Calculated properties

- KTaS3 [R3c]: r2SCAN (remark: without LO-TO splitting) ω_max(Γ) 491 cm-1
- delta′-NbN [P63/mmc]: PBEsol (remark: without LO-TO splitting) ω_max(Γ) 662 cm-1
- In3BN4 [P3m1, No. 156]: GFN1-xTB (tight binding) (remark: without LO-TO splitting) ω_max(Γ) 1008 cm-1
- GaAlSb2 [P3m1], -0.5% biaxial strain in the (10-10) plane: PET-OMAD-S (machine-learned potential) (remark: without LO-TO splitting) ω_max(Γ) 328 cm-1
- rock-salt SiC [Fm-3m]: PET-OMat-S (machine-learned potential) (remark: without LO-TO splitting) ω_max(Γ) 416 cm-1; vs measured: SiC (3C (zinc blende), F-43m): highest zone-centre phonon 797.5 cm⁻¹ (292 K, FTIR reflectance)
- WS2 [P6_3/mmc, No. 194], uniaxially strained by +1% along [11-20]: GFN1-xTB (tight binding) (remark: without LO-TO splitting) ω_max(Γ) 447 cm-1; vs measured: unstrained WS2 (P63/mmc): highest zone-centre phonon 438.3 cm⁻¹ (powder, 300 K, infrared reflectance)
- HfTiO4 [I-4m2, No. 119], +2.4% isotropic strain within the (001) plane: LDA (remark: without LO-TO splitting) ω_max(Γ) 644 cm-1
- Al8As5Sb3 [Cm, No. 8]: PET-OMat-S (machine-learned potential) (remark: without LO-TO splitting) ω_max(Γ) 360 cm-1
- CdPbSSe [R3m, No. 160]: PET-OMat-S+D3(BJ) (machine-learned potential) (remark: without LO-TO splitting) ω_max(Γ) 236 cm-1
- In5AlN5P [P3m1]: MACE-MPA-0 (machine-learned potential) (remark: without LO-TO splitting) ω_max(Γ) 685 cm-1
- GeC [P63/mmc], at 2 GPa: GFN1-xTB (tight binding) (remark: without LO-TO splitting) ω_max(Γ) 828 cm-1
- rhombohedral LaAlO3, ε = +2.25% along [11-20], all other strain components zero: MACE-MPA-0 (machine-learned potential) (remark: without LO-TO splitting) ω_max(Γ) 690 cm-1
- SnSi4C5 [P3m1, No. 156]: r2SCAN (remark: without LO-TO splitting) ω_max(Γ) 937 cm-1
- CoCu5Sn6 [P-3m1, No. 164]: PET-OMat-S (machine-learned potential) (remark: without LO-TO splitting) ω_max(Γ) 228 cm-1
- Ta3VO10 [Amm2, No. 38]: PET-OMat-S (machine-learned potential) (remark: without LO-TO splitting) ω_max(Γ) 994 cm-1
- SiGe [I-4m2, No. 119], uniaxially strained by +3% along [110]: r2SCAN (remark: without LO-TO splitting) ω_max(Γ) 470 cm-1; vs measured: Si0.5Ge0.5 (diamond-type random alloy, Fd-3m): highest zone-centre phonon 490 cm⁻¹ (film, 300 K, Raman scattering)
- Bi2SSeTe, 2D form: r2SCAN (remark: without LO-TO splitting) ω_max(Γ) 229 cm-1
- In4Ga3P5As2 [R3m, No. 160]: PET-OMAD-S (machine-learned potential) (remark: without LO-TO splitting) ω_max(Γ) 351 cm-1
- YbMg2SbBi [P3m1, No. 156]: SevenNet-l3i5 (machine-learned potential) (remark: without LO-TO splitting) ω_max(Γ) 211 cm-1
- La3Pb [Pm-3m, No. 221]: PBEsol (remark: without LO-TO splitting) ω_max(Γ) 119 cm-1
- La2FeAlO6 [P4/mmm, No. 123]: PET-OMat-S (machine-learned potential) (remark: without LO-TO splitting) ω_max(Γ) 680 cm-1
- LiHgP [F-43m], +2% biaxial strain in the (111) plane: PBE+D3(BJ) (remark: without LO-TO splitting) ω_max(Γ) 271 cm-1
- Hf4VCN4 [R3m]: SevenNet-l3i5 (machine-learned potential) (remark: without LO-TO splitting) ω_max(Γ) 618 cm-1
- Hf4TaC5 [R-3m, No. 166]: PET-OMAD-S (machine-learned potential) (remark: without LO-TO splitting) ω_max(Γ) 680 cm-1
- CuAu-type InGaP2: PBEsol (remark: without LO-TO splitting) ω_max(Γ) 337 cm-1; vs measured: InGaP2 (alloy, F-43m): highest zone-centre phonon 372 cm⁻¹ (infrared transmission)
- GeSnS2Se2, sheet, +1.2% biaxial strain in its plane: PBEsol (remark: without LO-TO splitting) ω_max(Γ) 338 cm-1
- Y6AlN7 [C2/m, No. 12]: PBE (remark: without LO-TO splitting) ω_max(Γ) 565 cm-1
- TiSnS4, 2D form, using the ZrSnS4 cell parameters: PBE (remark: without LO-TO splitting) ω_max(Γ) 326 cm-1
- calcite-type GaBO3 [R-3c]: PBEsol (remark: without LO-TO splitting) ω_max(Γ) 1232 cm-1
- Fe4CoNi5 [P4/mmm, No. 123]: EAM (force field) (remark: without LO-TO splitting) ω_max(Γ) 305 cm-1
- cubic KTaO3: PBEsol (remark: without LO-TO splitting) ω_max(Γ) 533 cm-1; vs measured: highest zone-centre phonon 838 cm⁻¹ (cubic perovskite, 232 K, infrared reflectance)
- HfZrO4 [P-4m2, No. 115], -0.5% isotropic strain within the (001) plane: PBE (remark: without LO-TO splitting) ω_max(Γ) 651 cm-1